Calculated properties

Calculations on Ga$_{5}$AlN$_{6}$ (space group Cm, monoclinic) with GW (G0W0 from PBE) yield a calculated smallest direct gap of 3.491 eV. With PBE, we obtain for ordered Ag$_{2}$Sb$_{0.25}$As$_{0.75}$ (space group Amm2, orthorhombic) a density of 8.461 g/cm³, a mean distance to the nearest neighbour of 2.743 Å, a lattice constant a of 4.182 Å, a lattice constant b of 8.396 Å, a lattice constant c of 13.52 Å and a mean distance from the Ag site to its first shell of neighbours of 2.936 Å. With MACE-MPA-0 (machine-learned potential), we obtain for a two-dimensional crystal of NbWS$_{4}$ (isotropic in-plane strain of +2.4%) (remark: without LO-TO splitting) a top optical phonon of 376 cm-1. With TPSS, we obtain for ordered Hf$_{0.5}$Ti$_{0.5}$Ge (space group Pmma, orthorhombic) (uniaxially strained by -3.6% along [001]) a density of states within about 0.2 eV of the Fermi level of 0.474 states/eV per atom. Calculations on Hg2Zn2Se2TeS (space group P3m1) with r2SCAN (remark: without LO-TO splitting) yield a top optical phonon of 300 cm-1. With PBEsol, we obtain for BeY$_{2}$As$_{2}$Te (space group P-6m2, hexagonal) (lattice fixed to that of BeLa$_{2}$As$_{2}$Te) a mean distance to the nearest neighbour of 2.589 Å and a mean distance from the Y site to its 3 nearest neighbours of 2.893 Å. With PBEsol, we obtain for WO (space group Pm-3m) a volume of 11 Å³/atom. With GW (G0W0 from PBE), we obtain for InAl$_{2}$As$_{3}$ (space group P3m1, trigonal) a calculated smallest direct gap of 1.568 eV. Calculations on In$_{4}$B$_{4}$As$_{3}$Bi$_{5}$ (space group Pmm2, orthorhombic) with PET-MAD-S 1.6 (machine-learned potential) (remark: doubtful: it relaxed to a cell whose proportions differ from the given one's by over 8%; without LO-TO splitting) yield a top optical phonon of 545 cm-1. With PBE, we obtain for In2AlP2As (space group Imm2) (on the lattice of In2GaP2As) a mean electron mass of 0.09 m_e. With r2SCAN, we obtain for 3R-WS$_{2}$ a calculated smallest direct gap of 2.010 eV. As measured, WS2 (R3m) has a smallest direct gap of 2.06 eV (3R, 77 K, A exciton transition energy, exciton binding not added). Calculations on Nd$_{2}$NiO$_{4}$ (space group I4/mmm, tetragonal) (at 6 gigapascals) with PBE (remark: not the ground state) yield a volume of 12 Å³/atom. Measurements on Nd2NiO4 (I4/mmm) at ambient pressure find a volume of 12.96 Å³/atom (diffraction). Calculations on Ag5NiSn2 (space group Pmm2) (+2.25% shear strain between [001] and [010]) with PBE yield a density of states within about 0.2 eV of the Fermi level of 0.345 states/eV per atom. Calculations on MgSnS$_{2}$ (space group P4mm, tetragonal) with rev-vdW-DF2 yield a calculated smallest direct gap of 1.185 eV. Calculations on KLaNb2O6 (space group P4/mmm) with PBE yield an energy of formation of -2.7 eV/atom. Calculations on La2YTi3O9 (space group P4/mmm) with MACE-MPA-0 (machine-learned potential) yield a volume of 12 Å³/atom. With PBEsol, we obtain for Co3Pd2Ge2Si3 (space group Cmmm) (at 4 GPa) a volume of 13 Å³/atom. With PBEsol, we obtain for SnCSi2O8 (space group C2) (-1.5% biaxial strain in the (001) plane) (remark: doubtful) a hole mass (harmonic mean over directions) of 3.373 m_e. With PBEsol, we obtain for SrFe2ZrO6 (space group Imm2) (-0.5% biaxial strain in the (001) plane) a net moment of 0.6 μB/atom. Calculations on ordered InP$_{0.6}$As$_{0.4}$ (space group R3m, rhombohedral) with PET-OMat-S+D3(BJ) (machine-learned potential) yield a volume of 27 Å³/atom. Calculations on LiNi$_{2}$SbO$_{4}$ (space group P4/nmm, tetragonal) with PBE+U yield a largest spin moment on one atom of 1.750 μB. With MACE-MPA-0 (machine-learned potential), we obtain for Cd2STe (space group P3m1) (+1.5% biaxial strain in the (0001) plane) (remark: without LO-TO splitting) a top optical phonon of 224 cm-1. With PBEsol, we obtain for NaCl-type BaS (uniaxially strained by +2% along [001]) a lowest optical phonon at the zone centre (negative if imaginary) of 118.6 cm⁻¹ and a mean electronic relative permittivity of 4.963. Experimentally, unstrained BaS (rock-salt, Fm-3m) has an electronic permittivity of 4.64. With HSE03, we obtain for ordered Ge$_{0.5}$Sn$_{2.5}$N$_{4}$ (space group Pm, monoclinic) a calculated smallest direct gap of 1.089 eV.